At the PBE0 level, monoclinic V$_2$CaO$_6$ (C2/m) shows a calculated band gap of 5.1 eV.

According to DFT (PBE), Hg2P3 (C2/m) has a volume of 24 Å³/atom.

In the lab, unstrained SiO2 (C2221) shows a volume of 15.08 Å³/atom (diffraction). At the Vashishta (force field) level, orthorhombic tridymite (SiO$_2$) (C222$_1$) (-1.6% biaxial strain in the (100) plane) shows a volume of 14 Å³/atom.

According to DFT (PBEsol), monoclinic TiSiO$_4$ (C2/m) (+3% uniaxial strain along [010]) has a mean electron mass of 1.24 m_e.

At the r²SCAN+rVV10 level, orthorhombic Co$_2$Al$_2$WTi (Imm2) shows a density of states within about 0.4 eV of the Fermi level of 1.068 states/eV per atom.

According to LDA (VWN), orthorhombic AlCoRhTi (Pmmm) has a density of states within about 0.2 eV of the Fermi level of 0.840 states/eV per atom, a mean Fermi velocity of 2.599 10⁵ m/s, a spin polarisation near the Fermi level of 7.45 % and a largest spin moment on one atom of 0.216 μB.

At the SCAN level, cubic GeSiO$_4$ (F$\bar{4}$3m) (remark: doubtful) shows a hole mass (harmonic mean over directions) of 1.679 m_e.

At the DFT (PBE) level, Co2PtCu4 (R3m) (-1.2% biaxial strain in the (0001) plane) shows a net moment of 0.5 μB/atom.